MgRh₂IrO₆ [R3, No. 146]
functional: HSE06
calculated smallest valence-to-conduction band separation at the same k-point: 1.81 eV

K₃Na₂LiTeO₆ [Cc, No. 9]
functional: HSE06
calculated smallest valence-to-conduction band separation at the same k-point: 4.18 eV
calculated electronic band gap Eg with SOC included: 4.16 eV
calculated minimum direct band gap with spin-orbit coupling: 4.18 eV

LiScNiGe [F-43m, No. 216]
functional: HSE06
calculated smallest valence-to-conduction band separation at the same k-point: 1.29 eV
calculated electronic band gap Eg with SOC included: 0.86 eV

Cs₂BaNpF₈ [I-4m2, No. 119]
functional: r²SCAN
calculated smallest valence-to-conduction band separation at the same k-point: 1.79 eV
calculated electronic band gap Eg with SOC included: 1.54 eV

Li₄MnW₃O₁₂ [P2, No. 3]
functional: HSE06
calculated smallest valence-to-conduction band separation at the same k-point: 2.97 eV
calculated electronic band gap Eg with SOC included: 2.77 eV

TiIrBi [F-43m, No. 216]
functional: HSE06
calculated smallest valence-to-conduction band separation at the same k-point: 1.31 eV
calculated electronic band gap Eg with SOC included: 1.25 eV
calculated minimum direct band gap with spin-orbit coupling: 1.25 eV

NaBr₁₁ [P-1, No. 2]
functional: HSE06
calculated smallest valence-to-conduction band separation at the same k-point: 2.76 eV
calculated electronic band gap Eg with SOC included: 2.59 eV

monoclinic GaAlO₃ [C2/m, No. 12]
functional: GW (G₀W₀@r2SCAN)
calculated smallest valence-to-conduction band separation at the same k-point: 6.34 eV
quasiparticle weight at the valence band maximum: 0.80
CBM quasiparticle weight Z: 0.85
calculated electronic band gap Eg with SOC included: 6.20 eV
calculated minimum direct band gap with spin-orbit coupling: 6.34 eV
experimental value: GaAlO3 (alloy, R-3c): band gap 6.45 eV (film, XPS energy-loss onset)

SrZnNiF₆ [P-31c, No. 163]
functional: HSE06
calculated smallest valence-to-conduction band separation at the same k-point: 6.43 eV

CaIr₄In₂Sn₄ [I-42m, No. 121]
functional: HSE06
calculated smallest valence-to-conduction band separation at the same k-point: 0.45 eV
calculated electronic band gap Eg with SOC included: 0.00 eV

manganese(II) fluoride [Pbcn, No. 60]
functional: GW (G₀W₀@r2SCAN)
calculated smallest valence-to-conduction band separation at the same k-point: 6.24 eV
calculated electronic band gap Eg with SOC included: 6.07 eV
quasiparticle weight at the valence band maximum: 0.77
CBM quasiparticle weight Z: 0.86
experimental value: MnF2 (rutile, P42/mnm): band gap 9.0 eV

YTaS4 [C2/c]
functional: HSE06
calculated smallest valence-to-conduction band separation at the same k-point: 2.35 eV
calculated electronic band gap Eg with SOC included: 2.34 eV
calculated minimum direct band gap with spin-orbit coupling: 2.35 eV

CrTa₂O₆ [P2₁/c, No. 14]
functional: HSE06
calculated smallest valence-to-conduction band separation at the same k-point: 1.59 eV
calculated electronic band gap Eg with SOC included: 1.36 eV

Cs₅U₂S₄ICl₈ [Immm, No. 71]
functional: HSE06
calculated smallest valence-to-conduction band separation at the same k-point: 2.89 eV

Ag₂SiSe₃ [P2₁/c, No. 14]
functional: HSE06
calculated smallest valence-to-conduction band separation at the same k-point: 1.77 eV
calculated electronic band gap Eg with SOC included: 1.67 eV

C₈H₈BF₂LiN₂O₄ [P2₁/m, No. 11]
functional: HSE06
calculated smallest valence-to-conduction band separation at the same k-point: 5.63 eV
calculated electronic band gap Eg with SOC included: 5.59 eV

Rb₃SrCd₂Br₉ [P-3m1, No. 164]
functional: HSE06
calculated smallest valence-to-conduction band separation at the same k-point: 3.43 eV
calculated electronic band gap Eg with SOC included: 3.28 eV
calculated minimum direct band gap with spin-orbit coupling: 3.28 eV

rruffite (Ca₂Cu(AsO₄)₂·2H₂O)
functional: HSE06
calculated smallest valence-to-conduction band separation at the same k-point: 4.56 eV

Na₄B₂O₅ [C2/c, No. 15]
functional: HSE06
calculated smallest valence-to-conduction band separation at the same k-point: 5.70 eV
calculated electronic band gap Eg with SOC included: 5.67 eV

C₆H₁₂CaO₁₂S₂ [P-1, No. 2]
functional: HSE06
calculated smallest valence-to-conduction band separation at the same k-point: 5.15 eV
calculated electronic band gap Eg with SOC included: 5.11 eV

TlSc₅S₈ [C2/m, No. 12]
functional: HSE06
calculated smallest valence-to-conduction band separation at the same k-point: 2.65 eV
calculated electronic band gap Eg with SOC included: 2.30 eV
calculated minimum direct band gap with spin-orbit coupling: 2.63 eV

Sr₄CaCr₂O₆S₂ [P-4m2, No. 115]
functional: HSE06
calculated smallest valence-to-conduction band separation at the same k-point: 3.30 eV

Ba2SrCaSe4 [P2/m]
functional: HSE06
calculated smallest valence-to-conduction band separation at the same k-point: 2.78 eV
calculated electronic band gap Eg with SOC included: 2.63 eV
calculated minimum direct band gap with spin-orbit coupling: 2.65 eV

C₈H₈Br₂N₄O₂Re [C2/c, No. 15]
functional: HSE06
calculated smallest valence-to-conduction band separation at the same k-point: 1.29 eV

Ca₃Th₂HfP₆ [C2/m, No. 12]
functional: HSE06
calculated smallest valence-to-conduction band separation at the same k-point: 1.11 eV
calculated electronic band gap Eg with SOC included: 0.42 eV
calculated minimum direct band gap with spin-orbit coupling: 1.01 eV

C₁₃H₈N₂OTe [C2, No. 5]
functional: r2SCAN+rVV10
calculated smallest valence-to-conduction band separation at the same k-point: 1.54 eV
calculated electronic band gap Eg with SOC included: 1.44 eV

Tl₂PbPuBr₈ [P2/m, No. 10]
functional: HSE06
calculated smallest valence-to-conduction band separation at the same k-point: 0.87 eV

SnS [Cmcm]
functional: HSE06
calculated smallest valence-to-conduction band separation at the same k-point: 1.70 eV
calculated electronic band gap Eg with SOC included: 1.30 eV
calculated minimum direct band gap with spin-orbit coupling: 1.69 eV
experimental value: SnS (herzenbergite, Pnma): band gap 1.1 eV (indirect); SnS (orthorhombic, Pnma): smallest direct gap 1.3 eV (approximate)

Ca₃CdF₈ [Pm-3m, No. 221]
functional: HSE06
calculated smallest valence-to-conduction band separation at the same k-point: 7.52 eV
calculated electronic band gap Eg with SOC included: 7.32 eV

CsCeHg2Br8 [P-1]
functional: r2SCAN+rVV10
calculated smallest valence-to-conduction band separation at the same k-point: 0.79 eV
calculated electronic band gap Eg with SOC included: 0.75 eV

C₁₀H₁₄Cl₄CoN₄ [C2/c, No. 15]
functional: HSE06
calculated smallest valence-to-conduction band separation at the same k-point: 4.11 eV

GaCrV₂O₆ [R3, No. 146]
functional: HSE06
calculated smallest valence-to-conduction band separation at the same k-point: 2.63 eV